DFT results

Within vdW-DF-C09, HfAuAg (I4mm) is found to have a cell volume per atom of 18.0 Å^3/atom.

Rb3TlCl4 (I4/mmm, no. 139) (-3% equibiaxial strain in (100)) was studied in r²SCAN, where its cell volume per atom equals 33.5 Å^3/atom.

Within GGA-PBEsol, Rb3SO4F (P-43m, no. 215) is found to have a cell volume per atom of 19.6 Å^3/atom.

ScZn3GaS6 (R3m, no. 160) was studied in r²SCAN, where its cell volume per atom equals 20.3 Å^3/atom.

Within PET-OMAD-S (machine-learned potential), In3AlSb4 (R3m, no. 160) is found to have a cell volume per atom of 33.1 Å^3/atom.

Zr2AgAl (P4/mmm) (+1% uniaxial strain along [110]) was studied in EAM (force field), where its cell volume per atom equals 20.6 Å^3/atom.

Within PET-OMAD-S (machine-learned potential), Zn3In2O6 (R3m, no. 160) (+1.5% equibiaxial strain in (0001)) is found to have a cell volume per atom of 12.9 Å^3/atom.

Within LDA, Ti3S4Te2 (P3m1) is found to have a cell volume per atom of 20.1 Å^3/atom.

MgPb2S2Se (Immm) was studied in r2SCAN+rVV10, where its cell volume per atom equals 24.1 Å^3/atom.

Mo2CuC (P6_3/mmc, no. 194) was studied in SevenNet-l3i5 (machine-learned potential), where its cell volume per atom equals 13.2 Å^3/atom.

InCdGaF6 (P312, no. 149) (+2.4% equibiaxial strain in (0001)) was studied in GGA-PBEsol, where its cell volume per atom equals 17.1 Å^3/atom.

CuAlSn2O6 (R3) (at 8 GPa) was studied in SevenNet-0 (machine-learned potential), where its cell volume per atom equals 10.8 Å^3/atom.

Within GGA-PBEsol, Pd3Al (P6_3/mmc, no. 194) is found to have a cell volume per atom of 14.3 Å^3/atom.

Ti3O (R-3c, no. 167) was studied in GGA-PBEsol, where its cell volume per atom equals 13.3 Å^3/atom. When Ti3O (P-31c) is measured, the volume is 13.72 Å³/atom (diffraction).

Within HSE, MgLa2SiO6 (I4/m) (+1.2% biaxial strain in the (001) plane) is found to have a cell volume per atom of 11.1 Å^3/atom.

antiperovskite Gd3AlC (-2.4% equibiaxial strain in (001)) was studied in HSEsol, where its cell volume per atom equals 22.8 Å^3/atom.

Within LDA, Mg2PbSiAs4 (I-4, no. 82) is found to have a cell volume per atom of 25.3 Å^3/atom.

Within GGA-PBEsol, VIr5 (Cmmm, no. 65) is found to have a cell volume per atom of 13.8 Å^3/atom.

Ba2SrSO6 (Fm-3m, no. 225) was studied in r²SCAN, where its cell volume per atom equals 13.7 Å^3/atom.

CaZnO2 (P-4m2, no. 115) was studied in r²SCAN, where its cell volume per atom equals 13.0 Å^3/atom.

Mg2Zr2Hg (I4/mmm, no. 139) was studied in revTPSS, where its cell volume per atom equals 21.5 Å^3/atom.

Within HISS, BiCuO4 (Cmmm, no. 65) (remark: doubtful: it relaxed to a cell whose proportions differ from the given one's by over 8%) is found to have a cell volume per atom of 11.1 Å^3/atom.

Within HISS, MgCd2Zn3O6 (R3) is found to have a cell volume per atom of 13.0 Å^3/atom.

Within r²SCAN, SrCu2Sn2 (C2/m, no. 12) (-1% uniaxial deformation along [001]) is found to have a cell volume per atom of 22.3 Å^3/atom.